Simulation summary

compound & symmetry & case & method & result & measured \\
\hline
NaBiTi2O6 & P4mm, tetragonal & (001)-plane biaxial strain: +0.5% & DFT (LDA) & unit-cell parameter a 5.410 angstrom; c-axis lattice parameter 4.000 angstrom; ρ_calc 6.010 g/cm^3; avg. NN distance rNN 1.957 angstrom; min. Na–1NN distance 2.448 angstrom; longest Na bond length in the first coordination shell 2.745 angstrom & unstrained Na0.5Bi0.5TiO3 (alloy, rhombohedral perovskite, R3c): density 6.01 g/cm³ (ceramic, X-ray density, powder XRD Rietveld) \\
SrZrPd4Ga4 & P4mm & -1.5% biaxial strain in the (001) plane & DFT-PBE & unit-cell parameter a 4.121 angstrom; c-axis lattice parameter 11.03 angstrom; ρ_calc 7.835 g/cm^3; avg. NN distance rNN 2.621 angstrom; min. Sr–1NN distance 3.180 angstrom; longest Sr bond length in the first coordination shell 3.560 angstrom & - \\
Ba2SrTi3O9 & Cm, monoclinic & (001)-plane biaxial strain: -1% & DFT (r2SCAN) & unit-cell parameter a 9.681 angstrom; length of lattice vector b 5.571 angstrom; c-axis lattice parameter 6.916 angstrom; ρ_calc 5.787 g/cm^3; avg. NN distance rNN 2.078 angstrom; min. Sr–1NN distance 2.719 angstrom & - \\
RuNiAl2 & P4/mmm & +1% biaxial strain in the (001) plane & DFT-PBEsol & unit-cell parameter a 3.003 angstrom; c-axis lattice parameter 5.630 angstrom; ρ_calc 6.991 g/cm^3; avg. NN distance rNN 2.547 angstrom; min. Ru–1NN distance 2.546 angstrom; longest Ru bond length in the first coordination shell 3.003 angstrom & - \\
GeSiO4 & Pc, monoclinic & (001)-plane biaxial strain: -1.5% & DFT (LDA) & unit-cell parameter a 4.901 angstrom; length of lattice vector b 4.958 angstrom; c-axis lattice parameter 8.506 angstrom; ρ_calc 3.236 g/cm^3; avg. NN distance rNN 1.640 angstrom; min. Si–1NN distance 1.619 angstrom & - \\
BaCdF4 & R-3m, rhombohedral & - & DFT-PBEsol & unit-cell parameter a 4.135 angstrom; c-axis lattice parameter 19.75 angstrom; ρ_calc 5.548 g/cm^3; avg. NN distance rNN 2.390 angstrom & - \\
LaRu3Si2 & P6/mmm, hexagonal & (0001)-plane biaxial strain: +3% & DFT-PBEsol & unit-cell parameter a 5.778 angstrom; ρ_calc 8.363 g/cm^3; avg. NN distance rNN 2.547 angstrom; min. Ru–1NN distance 2.390 angstrom; longest Ru bond length in the first coordination shell 2.390 angstrom; out-of-plane strain normal to (0001) -4.750 % & unstrained LaRu3Si2 (P6/mmm): a = 5.676, c = 3.558 Å (powder XRD at room temperature) \\
CoNiSi4 & R-3m, rhombohedral & - & DFT-PBEsol & unit-cell parameter a 3.769 angstrom; c-axis lattice parameter 18.48 angstrom; ρ_calc 5.038 g/cm^3; avg. NN distance rNN 2.289 angstrom; min. Ni–1NN distance 2.321 angstrom; longest Ni bond length in the first coordination shell 2.346 angstrom & - \\
rocksalt MgO & - & - & DFT-PBEsol & unit-cell parameter a 4.210 angstrom; ρ_calc 3.588 g/cm^3; avg. NN distance rNN 2.105 angstrom; min. Mg–1NN distance 2.105 angstrom; longest Mg bond length in the first coordination shell 2.105 angstrom & a = 4.213 Å (bulk), density 3.581 g/cm³ \\
Sr3Nb2CrO9 & P-3m1, trigonal & - & PBE+U & unit-cell parameter a 5.704 angstrom; c-axis lattice parameter 6.992 angstrom & - \\
rhombohedral GeTe & - & (0001)-plane biaxial strain: -1.5% & DFT-PBEsol & unit-cell parameter a 4.100 angstrom; c-axis lattice parameter 10.62 angstrom; ρ_calc 6.454 g/cm^3; avg. NN distance rNN 2.811 angstrom; min. Ge–1NN distance 2.811 angstrom; longest Ge bond length in the first coordination shell 3.113 angstrom & unstrained GeTe (R3m): a = 4.173, c = 10.691 Å (300 K, diffraction), density 6.14 g/cm³ \\
Zn3P2 & Ia-3, cubic & external pressure of 20 GPa & DFT (r2SCAN) & unit-cell parameter a 10.70 angstrom; ρ_calc 5.594 g/cm^3; avg. NN distance rNN 2.239 angstrom; min. Zn–1NN distance 2.231 angstrom; longest Zn bond length in the first coordination shell 2.456 angstrom; ΔV/V -15.94 % & Zn3P2 (tetragonal, P42/nmc) at ambient pressure: density 4.54 g/cm³ (X-ray) \\
Na2SnWO6 & R-3, rhombohedral & (0001)-plane biaxial strain: +1.5% & DFT-PBEsol & unit-cell parameter a 5.572 angstrom; c-axis lattice parameter 13.39 angstrom; ρ_calc 6.151 g/cm^3; avg. NN distance rNN 2.036 angstrom; min. Na–1NN distance 2.416 angstrom; longest Na bond length in the first coordination shell 2.416 angstrom & - \\
PbSnSSe & P4/mmm, tetragonal & - & DFT-PBE & unit-cell parameter a 4.280 angstrom; c-axis lattice parameter 6.032 angstrom; ρ_calc 6.567 g/cm^3; avg. NN distance rNN 3.016 angstrom & - \\
NbW3Si8 & Cmmm, orthorhombic & uniaxially strained by -1% along [010] & DFT-PBEsol & unit-cell parameter a 4.558 angstrom; length of lattice vector b 7.824 angstrom; c-axis lattice parameter 9.109 angstrom; ρ_calc 8.885 g/cm^3; avg. NN distance rNN 2.603 angstrom; min. Si–1NN distance 2.601 angstrom & - \\
Mo2SeTe3 & P3m1 & +1.5% uniaxial strain along [11-20] & rev-vdW-DF2 & unit-cell parameter a 3.480 angstrom; c-axis lattice parameter 13.75 angstrom; ρ_calc 7.459 g/cm^3; avg. NN distance rNN 2.668 angstrom; min. Se–1NN distance 2.565 angstrom; longest Se bond length in the first coordination shell 2.578 angstrom & - \\